DFT results

r²SCAN gives cubic ScRhCd₄ in F4̄3m (remark: doubtful: the gap is so narrow that the bands may be crossed or inverted) a calculated band gap of 0.10 eV.
r²SCAN predicts that orthorhombic Ba₄Pd₄Te₃Se in Imm2 (+1% biaxial strain in the (010) plane) has a frequency of the lowest Γ-point optical mode (negative values denote imaginary frequencies) of 45.98 cm^-1.
PET-OMAD-S (machine-learned potential) predicts that trigonal Cd₃Zn₃S₂Te₄ in P3m1 has an average volume per atom of 27.9 Å^3/atom.
GGA-PBEsol predicts that rhombohedral GaAl₄AsSb₄ in R3m (-1.5% biaxial strain in the (0001) plane) has a frequency of the lowest Γ-point optical mode (negative values denote imaginary frequencies) of 35.39 cm^-1.
HSE predicts that β-BaZrF₆ (+3% biaxial strain in the (001) plane) has a cell parameter a of 7.900 Å, a b lattice parameter of 11.72 Å, a c-axis length of 5.371 Å, a calculated density of 4.574 g/cc, a mean nearest-neighbor separation of 2.166 Å and a shortest Zr–neighbor distance in the first coordination shell of 2.023 Å. As measured, BaZrF6 (Cmme) has a = 7.681, b = 11.357, c = 5.511 Å (293 K, X-ray diffraction, on the paper's own axes).
GGA-PBEsol predicts that rhombohedral ScAlN₂ in R3̄m (+2% biaxial strain in the (0001) plane) has an average volume per atom of 10.1 Å^3/atom.
HSEsol predicts that Nb2Cu3 in Immm has a calculated band gap of 0.00 eV.
vdW-DF3-opt2 gives alpha-Ti in P6₃/mmc an average volume per atom of 16.9 Å^3/atom. Measurements on it find a volume of 17.64 Å³/atom (diffraction).